Calculated properties

At the HSEsol level, SrCaS4 in #13 shows a bulk modulus B of 48 GPa. At the r²SCAN+D3(BJ) level, CsRb3Se2 in #115 shows an enthalpy of formation of -1.28 eV per atom. According to mBJ, MgCdSn2P2As2 in #1 has a hole effective mass (harmonic mean over directions) of 0.260 mₑ. According to optPBE-vdW, MgBe4CdTe6 in #143 has a hole effective mass (harmonic mean over directions) of 0.377 mₑ and an E_mix (ref. Be5CdTe6 and Mg5CdTe6, both P31m) of 40.50 meV/atom. At the GGA-PBEsol level, CsRbAuBi in Ama2 shows an electron effective mass of 0.21 mₑ. According to r²SCAN, CoPt3 in C2/m (+3.6% biaxial strain in the (001) plane) has an average DOS within approximately ±0.2 eV of the Fermi level of 0.888 states/eV per atom, a mean carrier speed at the Fermi energy of 3.809 10⁵ m/s, a spin polarization near the Fermi level of -41.48 %, a maximum spin magnetic moment on a single atom of 2.281 Bohr magnetons, a strain energy of 34.35 meV/atom and a mean biaxial stress (tension positive) of 9.958 GPa. Experimentally, unstrained CoPt3 (Pm-3m) has an ordered moment of 1.64 μB (for Co, polarized neutron diffraction). At the PET-OMat-S (machine-learned potential) level, La3LuCo4Si4 in #107 shows an enthalpy of formation of -0.67 eV per atom. According to r²SCAN, CsRbK2Br4 in #10 has a lowest optical-branch frequency at the BZ center (negative for an imaginary mode) of 32.47 cm^-1, a mean high-frequency relative permittivity of 2.448 and a static refractive index n(0) averaged over directions of 1.565. According to MACE-MPA-0 (machine-learned potential), CoNiAg4 in #123 has a lowest optical-branch frequency at the BZ center (negative for an imaginary mode) of 55.13 cm^-1. At the BLYP level, BaSrCa2Bi2O in #107 shows an electron effective mass of 0.20 mₑ. At the SOGGA11 level, B2PAs in #115 (remark: without LO-TO splitting) shows a top zone-centre optical mode of 751 cm^-1. At the MACE-MPA-0 (machine-learned potential) level, ZrRu4Si3 in P4/mmm shows a V/N of 13.8 Å3/atom. At the r²SCAN level, Mo3Pd in #223 shows an enthalpy of formation of 0.11 eV per atom. At the EV93 level, MgHgTe2 in #122 (at 1 GPa) shows a mean high-frequency relative permittivity of 7.643 and a static refractive index n(0) averaged over directions of 2.765. According to HSE06+D3(BJ), HfZrS4 in #12 has a computed direct gap Eg,dir of 1.857 eV. At the r²SCAN+D3(BJ) level, BiSbAlS4Br in #8 (-0.8% biaxial strain in the (001) plane) shows a lowest optical-branch frequency at the BZ center (negative for an imaginary mode) of 52.56 cm^-1. At the GGA-PBEsol level, hexagonal palladium silicide shows an enthalpy of formation of -0.76 eV per atom. In experiments on Pd2Si (P-62m), the formation enthalpy is -0.8297 eV/atom. According to r²SCAN, NiPtH6 in R-3 (remark: without LO-TO splitting) has a top zone-centre optical mode of 2097 cm^-1. At the r²SCAN level, Nb2IrCo5 in #38 shows a V/N of 12.3 Å3/atom. At the HSE level, Nb2Mo2CN3 in #6 (remark: doubtful: it includes the strain energy of another functional's geometry) shows an enthalpy of formation of -0.75 eV per atom. According to GGA-PBEsol, V6CN5 in #38 has an average DOS within approximately ±0.4 eV of the Fermi level of 0.201 states/eV per atom, a GH of 177.8 GPa, an isotropic Young's modulus in the Voigt–Reuss–Hill (VRH) scheme of 446.7 GPa, a Voigt-Reuss-Hill Poisson ratio ν_VRH of 0.256, an aggregate compressional wave velocity VP of 9.592 km s⁻¹ and an aggregate shear-wave velocity VS of 5.495 km s⁻¹. At the PET-OMat-S (machine-learned potential) level, InGaAl2N4 in #166 (+2% biaxial strain in the (0001) plane) shows a strain energy of 12.84 meV/atom and a mean biaxial stress (tension positive) of 9.981 GPa. According to LDA, Mg6NiPtPd4 in #139 (+1.6% uniaxial strain along [001], other dimensions held) has an average DOS within approximately ±0.4 eV of the Fermi level of 0.310 states/eV per atom. At the GGA-PBEsol level, AgCuAl2Te4 in #82 (+2% biaxial strain in the (100) plane) shows a computed bandgap energy of 0.96 eV. According to GFN1-xTB (tight binding), B7P2As3Sb2 in #160 has an electron effective mass of 0.41 mₑ. At the WC level, Mg3Ru in #194 shows a V/N of 17.5 Å3/atom. At the M08-SO level, yttrium fluorosulfide in #62 (-2% biaxial strain in the (001) plane) shows a computed bandgap energy of 6.33 eV. At the r²SCAN+rVV10 level, tellurium dioxide in #43 (+3% biaxial strain in the (001) plane) shows a computed direct gap Eg,dir of 4.016 eV. When unstrained TeO2 (alpha-TeO2 (paratellurite), P41212) is measured, the smallest direct gap is 3.79 eV (powder, diffuse reflectance spectroscopy). At the PET-OMAD-S+D3(BJ) (machine-learned potential) level, HP1-silicon disulfide in #14 shows a lowest optical-branch frequency at the BZ center (negative for an imaginary mode) of 89.72 cm^-1. At the HSE level, MnBeZn2O4 in #121 shows an enthalpy of formation of -1.91 eV per atom. According to GGA-PBEsol, LiSnBr3 in #11 (+1.12% shear strain between [100] and [010]) has a lowest optical-branch frequency at the BZ center (negative for an imaginary mode) of 24.11 cm^-1, a mean high-frequency relative permittivity of 4.259 and a static refractive index n(0) averaged over directions of 2.064. At the HSE level, CsKRbLaI6 in #146 shows a computed bandgap energy of 4.77 eV.